Simulation summary

With r²SCAN+rVV10, we obtain for the neutral Vac_Te defect in BiCsTe2 (R-3m) (Te-rich limit) an energy of formation of 2.4 eV. With r²SCAN, we obtain for wolframite-type TaGaO4 a computed bandgap of 4.1 eV. Measurements on it find a band gap of 4.61 eV (powder, diffuse reflectance). With r²SCAN+U, we obtain for V2CuO6 (P-1) a V/N of 12 Å^3/atom. Calculations on Os6Ru45W4Ca (P-6m2) with r²SCAN yield a bulk modulus B of 328 GPa. Calculations on Ta2AlGd2RbO10 (C2/c) with r²SCAN+rVV10 yield a ΔEf of -3.4 eV atom⁻¹. Calculations on Lu4MgAl6O16 (C2/m) with HSE06 yield a computed bandgap of 5.6 eV. Calculations on AlPtNb (F-43m) with r²SCANh yield a V/N of 18 Å^3/atom. With HSE06, we obtain for Al7GaAg4Na4O16 (P3m1) a V/N of 10 Å^3/atom. Calculations on the neutral Vac_N defect in ReZr3N6 (Cmc21) with r²SCAN yield a net moment change per monovacancy (ΔM_vac) of 0.00 Bohr magnetons. Calculations on NbRbSeS (P63mc) with r²SCAN+rVV10 yield a bulk modulus B of 71 GPa. With r²SCAN, we obtain for the (021) face of NiSc3 (Pnma) (spin-unpolarized) a surface energy γ of 1.5 J/m^2. Calculations on Al2NbTi (I4/mmm) with r²SCAN yield a shear modulus of 70 GPa and a modulus of elasticity of 179 GPa. With r²SCAN, we obtain for Ir2RuO6 (P42/mnm) a ΔEf of -1.0 eV atom⁻¹. Calculations on La12PuIr5O36 (P-1) with r²SCAN yield a ΔEf of -2.6 eV atom⁻¹. With r²SCAN, we obtain for Zr23ScN32 (Pm) a ΔEf of -1.8 eV atom⁻¹. With r²SCAN+rVV10, against HSE06's band edges, we obtain for the H_i defect in GaSiAs (Cmc21) a position of the defect's donor level below E_CBM of 0.81 eV, an acceptor charge transition level referenced to the VBM of 0.54 eV, an energy separation between the deepest defect level and the nearest band edge of 0.54 eV and a ΔE_form(H_i, q = +1) at the VBM of 1.29 eV. With r²SCAN+rVV10, we obtain for FeGeSi30 (P1) a shear modulus of 63 GPa and a modulus of elasticity of 156 GPa. Calculations on Mo3Ga2 (P4/mbm) with r²SCAN yield a magnetization M of 0.0 μB/atom. Calculations on Te3SO12 (P-1) with r²SCAN+D4 yield a ΔEf of -1.0 eV atom⁻¹. With r²SCAN+rVV10, we obtain for the (100) face of Y4PoTe5 (Fdd2) a surface energy γ of 0.5 J/m^2. Calculations on CoSn2 (I4/mcm) with r²SCAN yield a bulk modulus B of 105 GPa. With r²SCAN, we obtain for Cu23Yb6 (Fm-3m) a V/N of 15 Å^3/atom. With r²SCAN, we obtain for MoNb2CN2 (Amm2) a ΔEf of -0.8 eV atom⁻¹. Calculations on BiKSe2 (C2/c) with G0W0 with spin-orbit coupling yield a computed bandgap of 1.2 eV. Experiment gives BiKSe2 (R-3m) a band gap of 1.09 eV (powder, diffuse reflectance). Calculations on the (211) face of Ga6Pt7Na4 (Im-3m) (alternative termination) with r²SCAN yield a surface energy γ of 1.0 J/m^2. Calculations on NaMgSb (P4/nmm) with r²SCAN+rVV10 yield a magnetization M of 0.0 μB/atom. With r²SCAN, we obtain for Mg8Ca3BaN8 (C2/m) a V/N of 14 Å^3/atom. Calculations on Ni3MgLi2O8 (R-3m) with r²SCAN yield a bulk modulus B of 120 GPa. Calculations on MoNbTiN3 (R3c) with r²SCAN yield a bulk modulus B of 325 GPa. With HSE06, we obtain for Lu2TiO5 (Cmcm) a computed bandgap of 4.8 eV. With r²SCAN+rVV10, we obtain for AlTlF6 (R-3) a shear modulus of 31 GPa and a modulus of elasticity of 75 GPa. With r²SCAN, we obtain for the (010) face of wurtzite-derived SnCdN2 (remark: may be polar) a surface energy γ of 1.1 J/m^2.